First-principles data

compound & space group & observed & method & remark & result \\
\hline
K₂VF₆ & C2/m, monoclinic & - & r2SCAN+U shifted to the HSE06 gap & - & photon energy hν at the 1 per micron onset of direct absorption 3.38 eV; calculated absorption edge offset above E_g 0.15 eV; photon energy hν at the 10 per micron onset of direct absorption 6.25 eV; 589 nm absorption coefficient due to k-conserving transitions 0.00 per μm; theoretical maximum power conversion efficiency of a 0.5 μm thick solar cell from direct absorption 0.7 % \\
LiCaBi & P-62m & - & r2SCAN+rVV10 & - & electron effective mass for density of states calculations 0.32 m₀; conduction-band effective DOS at 300 K 4.6e+18 cm⁻³; energy of the next conduction band above the lowest one 0.54 eV; effective mass of holes 0.36 m₀; valence-band density-of-states effective mass 0.45 m₀; N_V (300 K) 7.5e+18 cm⁻³ \\
SrYCuSi₃ & Fmmm, orthorhombic & - & r²SCAN & - & ⟨q_Bader⟩(Sr) 1.33 e; ⟨q_Bader⟩(Y) 1.67 e; ⟨q_Bader⟩(Cu) -0.60 e; ⟨q_Bader⟩(Si) -0.80 e \\
CsCuMn₂I₈ & P3̄, trigonal & - & r2SCAN+U+rVV10 & - & DOS at E_F with SOC 0.41 per eV per atom \\
V₂Pd₈Sn & C2/m, monoclinic & - & r²SCAN & - & ρλ product along the least favorable axis 24.9 ×10⁻¹⁶ Ω m² \\
U₂Co₃Al & P6₃/mmc, hexagonal & - & r²SCAN & metallic, and in good metals electrons carry most of the heat & Pugh's ratio B/G 2.54; longitudinal elastic wave velocity (v_l) 4.17 km s⁻¹; transverse elastic wave velocity v_t 2.12 km s⁻¹; average speed of sound 2.38 km s⁻¹; Debye temperature θ_D 290 K; κ_min 0.78 W m-1 K-1 \\
KTaOI₄ & C2, monoclinic & - & r2SCAN+rVV10 & - & valence-band density-of-states effective mass 2.6 m₀; N_V (300 K) 1e+20 cm⁻³; energy spacing of the two uppermost valence bands 0.16 eV \\
EuMnOSe & Cmc21 & - & r²SCAN & - & ΔE_f -2.10 eV atom⁻¹ \\
LaNiRhGaSn & P4/nmm, tetragonal & - & r²SCAN & - & Sn-5s N(E_F) per eV per Sn atom 0.042; Sn-5p N(E_F) per eV per Sn atom 0.59 \\
Pb5Ti5O14 & P1 & - & HSE06 & - & calculated band gap with SOC 1.42 eV \\
La₂Pd₃PtSb₄ & P4̄m2, tetragonal & - & r²SCAN & - & ρλ product along the least favorable axis 40.1 ×10⁻¹⁶ Ω m² \\
Hf₇Co₂Sn₂ & Imm2, orthorhombic & - & r²SCAN & - & intensity reflection coefficient at 450 nm 48 %; intensity reflection coefficient at 550 nm 51 %; intensity reflection coefficient at 633 nm 53 %; intensity reflection coefficient at 650 nm 54 % \\
Na₂TlBiI₆ & R3, rhombohedral & - & r2SCAN+rVV10 & - & per-atom electron population of the occupied Tl(6s) states 2.0; occupied Tl 6s band center relative to the valence band maximum -4.06 eV; per-atom electron population of the occupied Tl(6p) states 1.0; per-atom electron population of the occupied Bi(6s) states 2.0; occupied Bi 6s band center relative to the valence band maximum -10.51 eV; per-atom electron population of the occupied Bi(6p) states 2.3 \\
barium titanium trisulfide & Pnma, orthorhombic & BaTiS3 (quasi-1D hexagonal, P63cm): band gap = 0.35 eV (polarised infrared transmission) & HSE06 & - & calculated bandgap energy 0.70 eV \\
La₂RhPt₆B & R3̄m, rhombohedral & - & r²SCAN & - & DOS at E_F with SOC 0.62 per eV per atom; atomization energy per atom with SOC 5.80 eV atom⁻¹ \\
Cs₂NbV₃F₁₂ & R3̄m, rhombohedral & - & r2SCAN+U & - & E_above_hull 37 meV atom⁻¹; volumetric mass density 4.05 g/cc \\